{"compound": "SnGeO4(010) surface", "space_group": "Cmmm", "system": "6.6 Å thin film", "method": "LAK", "IP [eV]": 8.1}
{"compound": "Ga2AsI", "space_group": "Cm", "method": "r2SCAN+rVV10", "remark": "doubtful: it includes the strain energy of another functional's geometry", "formation enthalpy [eV per atom]": -0.2}
{"compound": "Cd2InVAs4", "space_group": "I-4", "system": "Tl substituting for Cd (site 2 of 2), 1 in 8", "method": "DFT (PBE)", "remark": "doubtful: the moment doesn't fit the electron count, so bands are partly filled on this k-mesh", "net spin magnetisation per cell [μ_B]": 0.704, "maximum local spin moment [μ_B]": 0.238}
{"compound": "TaNb2Al9(001) surface", "space_group": "Immm", "system": "17.2 Å thin film", "method": "WC", "remark": "doubtful: it includes the strain energy of another functional's geometry", "surface energy σ [J/m2]": 2.2}
{"compound": "BiSb3Te6", "space_group": "Cm", "system": "V_{Sb}^{0} (site 1 of 3), simulation box of 30 atoms", "method": "HSEsol", "calculated maximum gap around the Fermi energy [eV]": 0.427, "calculated energy of the lowest unoccupied state relative to the highest occupied state [eV]": 0.000, "lab value": "undoped BiSb3Te6 (alloy, R-3m): band gap 0.17 eV (FTIR absorption edge)"}
{"compound": "rock salt ScN", "space_group": "Fm-3m", "system": "S_{N}, substituted fraction x = 1/16", "method": "DFT (PBEsol)", "density of states within about 0.4 eV of the Fermi energy [states/eV per atom]": 0.072}
{"compound": "MoN", "space_group": "P6_3/mmc", "method": "DFT (PBE)", "lattice parameter a [Å]": 2.857, "c-axis lattice parameter [Å]": 11.40}
{"compound": "ZnZrO3(11-20) surface", "space_group": "R3c", "system": "5.3 Å thin film", "method": "rigid-ion Morse (force field)", "surface energy σ [J/m2]": 2.1}
{"compound": "cubic ScB12(001) surface", "system": "11.1 Å thin film", "method": "DFT (PBEsol)", "surface energy σ [J/m2]": 4.0}
{"compound": "TiNbCN", "space_group": "R3m", "method": "DFT (PBEsol)", "lattice parameter a [Å]": 3.060, "c-axis lattice parameter [Å]": 15.11}
{"compound": "TiMnSi2(100) surface", "space_group": "Pmn2_1", "system": "7.5 Å thin film", "method": "DFT (PBEsol)", "surface energy σ [J/m2]": 2.1}
{"compound": "Ta3NbC4", "space_group": "C2/m", "system": "(010) surface, 7.9 Å film", "method": "r2SCAN meta-GGA", "average nearest-neighbor distance [Å]": 2.140, "film thickness (nucleus to nucleus) [Å]": 6.317, "shortest interatomic distance [Å]": 2.079}
{"compound": "WCrO6", "space_group": "Pmm2", "method": "DFT (PBEsol)", "remark": "doubtful", "lattice parameter a [Å]": 3.651, "unit-cell parameter b [Å]": 7.195, "c-axis lattice parameter [Å]": 4.055, "calculated density [g/cm³]": 5.173, "average nearest-neighbor distance [Å]": 1.739, "Cr–neighbour distance averaged over the 5 closest atoms [Å]": 1.763}
{"compound": "Cd2AsPSe6", "system": "V_{Cd}^{0} (site 2 of 2) in a sheet, simulation box of 30 atoms", "method": "DFT-LDA", "maximum local spin moment [μ_B]": 0.000}
{"compound": "bcc Fe", "space_group": "Im-3m", "method": "EAM (force field)", "cell volume per atom [A^3/atom]": 12, "lab value": "volume 11.73 Å³/atom (diffraction)"}
{"compound": "ilmenite-type NaNbO3(10-11) surface", "space_group": "R-3", "system": "8.9 Å thin film", "method": "HSE06+D3(BJ)", "calculated smallest direct gap [eV]": 5.467, "lab value": "bulk NaNbO3 (Pbcm): smallest direct gap 4.45 eV (295 K, spectroscopic ellipsometry)"}